Simulation summary

DFT (r2SCAN) run on antifluorite dicalcium silicide finished: formation energy = -0.55 eV atom⁻¹ [experiment: Ca2Si (Pnma): formation enthalpy = -168 kJ/mol (powder, 298 K, Knudsen effusion mass spectrometry and microbalance)]
DFT (r2SCAN) run on SnWO₄ (tin tungstate) (space group #14) finished: formation energy = -2.00 eV atom⁻¹ [experiment: SnWO4 (phase not stated): formation enthalpy = -1163 kJ/mol (298 K)]
DFT (r2SCAN) run on In₄Hg₄PtAc₂ (space group #123) finished: formation energy = -0.53 eV atom⁻¹
DFT (r2SCAN) run on Au₂PdNb (space group #59) finished: formation energy = -0.23 eV atom⁻¹
DFT (PBEsol) run on Ti4AlC2P (space group P-6m2) finished: formation energy = -0.91 eV atom⁻¹
DFT (r2SCAN) run on PdSrC₃ (space group #191) finished: formation energy = -0.27 eV atom⁻¹
DFT (r2SCAN) run on ZrCuTe₂ (space group #6) finished: formation energy = -0.61 eV atom⁻¹
r2SCAN+rVV10 run on NbBa₂SbO₆ (space group #146) finished: formation energy = -2.74 eV atom⁻¹
r2SCAN+rVV10 run on PbSb₂Te₄ (space group #164) finished: formation energy = -0.20 eV atom⁻¹
r2SCAN+rVV10 run on ThNa₂P₂ (space group #164) finished: formation energy = -1.03 eV atom⁻¹
DFT (r2SCAN) run on AlVO4 (space group P3121) finished: formation energy = -2.83 eV atom⁻¹
r2SCAN+rVV10 run on Cs₂MgTe₂O₆ (space group #166) finished: formation energy = -1.77 eV atom⁻¹
r2SCAN+rVV10 run on WTlKO₄ (space group #15) finished: formation energy = -2.08 eV atom⁻¹
DFT (r2SCAN) run on Ba15Be4O12Te7 (space group P-3m1) finished: formation energy = -2.51 eV atom⁻¹
DFT (r2SCAN) run on Tc₄AcGe₂ (space group #65) finished: formation energy = -0.42 eV atom⁻¹
r2SCAN+rVV10 run on AgBaP (space group #194) finished: formation energy = -0.89 eV atom⁻¹